Ir2Ni [P-3m1] was studied in HSE12s, where its N(E) within ~0.2 eV of EF equals 0.670 states/eV per atom and its mean Fermi speed equals 6.564 10⁵ m/s.

trigonal Ba2CN2H2 [#164] was studied in AM05, where its computed energy band gap equals 3.14 eV.

Within r²SCAN+D3(BJ), triclinic C6H6BIO2 [#2] (at 1 GPa) is found to have a computed energy band gap of 3.40 eV.

Within PBEsol+DMFT, CaPdCuGa2 [I-4m2] is found to have a computed energy band gap of 0.00 eV.

Within GGA-PBEsol, orthorhombic La2AsTe [#67] is found to have a mean atomic volume of 30.6 Å³/atom.

trigonal lead(II) metavanadate (PbV2O6) [#162] was studied in r²SCAN0, where its computed energy band gap equals 2.16 eV. Experimentally, PbV2O6 (Pnma) has a band gap of 2.6 eV.

ramsdellite-type titanium(IV) oxide (under uniaxial strain of +1.2% in the [001] direction) was studied in r²SCAN, where its mean atomic volume equals 11.4 Å³/atom. Measurements on unstrained TiO2 (Pnma) find a volume of 11.43 Å³/atom (diffraction).

Within HSE, tetragonal CdZrMg [#129] (remark: without LO-TO splitting) is found to have an ω_max(Γ) of 225 cm⁻¹.

Within r²SCAN, orthorhombic ReTiV2S8 [#25] (Pmm2-type order, 57% pairs of dissimilar atoms) is found to have a N(E) within ~0.4 eV of EF of 0.197 states/eV per atom, an electron spin polarization in an energy window around EF of 50.51 % and a highest spin moment of any atom of 0.899 μB.

cubic InZnScY [#216] was studied in GGA-PBEsol, where its mean atomic volume equals 21.9 Å³/atom.

Within r²SCAN, rhombohedral elemental bismuth (under uniaxial strain of +1.5% in the [11-20] direction) is found to have a computed energy band gap of 0.00 eV. In the lab, unstrained Bi (R-3m) shows a smallest direct gap of 0.01 eV (semimetal, gap at L point, approximate).

tetragonal Zn4RbAs3 [#123] (+1% biaxial (001) strain at constant perpendicular cell length) was studied in MACE-MPA-0 (machine-learned potential), where its energy difference ΔE with respect to the unstrained lattice equals 1.151 meV/atom and its mean in-plane stress (negative in compression) equals 0.763 GPa.

Within rVV10, rhombohedral SnLa2Br2 [#166] is found to have a mean atomic volume of 36.0 Å³/atom.

tetragonal Ni3Pt3GeSi2 [#119] (at 2 GPa) was studied in MS0, where its N(E) within ~0.2 eV of EF equals 0.313 states/eV per atom.

rhombohedral Al4P3As [#160] was studied in GGA-PBEsol (remark: without LO-TO splitting), where its ω_max(Γ) equals 454 cm⁻¹.

Within HSE, Ag2Al2S3Te [C2] is found to have a cell length a of 12.07 Å, a b lattice parameter of 5.819 Å, a lattice parameter c of 6.029 Å, a calculated density of 4.363 g/cm³, an average nearest-neighbor distance ⟨dNN⟩ of 2.382 Å and a conventional-cell β of 117.5 deg.

triclinic C14H12Cl6Si2 [#2] (+0.5% biaxial strain parallel to (001)) was studied in B3LYP, where its computed energy band gap equals 5.59 eV.

hexagonal MoW2Se4Te2 [#187] was studied in rev-vdW-DF2, where its mean atomic volume equals 22.8 Å³/atom.

Within GGA-PBEsol, Hf3Ga3Al2 [Pmmm] (on the lattice of Ti3Ga3Al2) is found to have a N(E) within ~0.2 eV of EF of 0.414 states/eV per atom, a G_VRH of 100.6 GPa, a Hill Young's modulus EH of 255.3 GPa, an isotropic Poisson ratio (VRH) of 0.269, a polycrystalline P-wave velocity of 5.426 km s⁻¹ and a transverse elastic wave velocity in the polycrystal of 3.050 km s⁻¹.

CuGa2Te4 [I-42m] (started as Fmm2) was studied in HSE, where its incompressibility equals 33 GPa.

tetragonal GaCuMg4 [#97] (+2.4% biaxial strain parallel to (110)) was studied in r²SCAN, where its N(E) within ~0.2 eV of EF equals 0.327 states/eV per atom and its mean in-plane stress (negative in compression) equals 2.658 GPa.

hexagonal Co3Mn [#194] was studied in optB88-vdW, where its magnetic moment per atom equals 1.68 Bohr magnetons per atom. Experiment gives Co0.75Mn0.25 (alloy, Fm-3m) a saturation moment per atom of 0.5 μB (magnetisation).

Within PET-OMat-S (machine-learned potential), trigonal ZnCuO2 [#156] (under uniaxial strain of +2% in the [1-100] direction) is found to have a mean atomic volume of 12.1 Å³/atom.

Within mBEEF, orthorhombic Co2Hf2SiGe3 [#38] is found to have a N(E) within ~0.2 eV of EF of 0.418 states/eV per atom.

Within BEEF-vdW, monoclinic SnKH [#11] is found to have a transverse elastic wave velocity in the polycrystal of 1.701 km s⁻¹ and a ΘD (elastic) of 182.0 K.

monoclinic SnCuGeO5 [#15] was studied in PBEsol+SOC, where its magnetic moment per atom equals 0.12 Bohr magnetons per atom.

orthorhombic Na6K3SbAs2O12 [#23] was studied in HSE, where its computed energy band gap equals 4.85 eV.

Within HSE, CaH2Te2 [P-3m1] is found to have a computed energy band gap of 2.98 eV.

cubic lanthanum monoantimonide (LaSb) [#221] (keeping the LaAs lattice) was studied in r²SCAN+rVV10, where its N(E) within ~0.2 eV of EF equals 0.646 states/eV per atom and its mean Fermi speed equals 4.006 10⁵ m/s.

tetragonal IrFe3Hf4 [#123] was studied in MACE-MPA-0 (machine-learned potential), where its mean atomic volume equals 15.9 Å³/atom.

Ag2FeCuP2O8 [P-4] (+1.5% uniaxial strain along [001]) was studied in revPBE0 (remark: doubtful: it relaxed to a cell whose proportions differ from the given one's by over 8%), where its magnetic moment per atom equals 0.36 Bohr magnetons per atom.

monoclinic C4H6N6O3 [#15] was studied in PBE0, where its computed minimum vertical band gap equals 4.201 eV.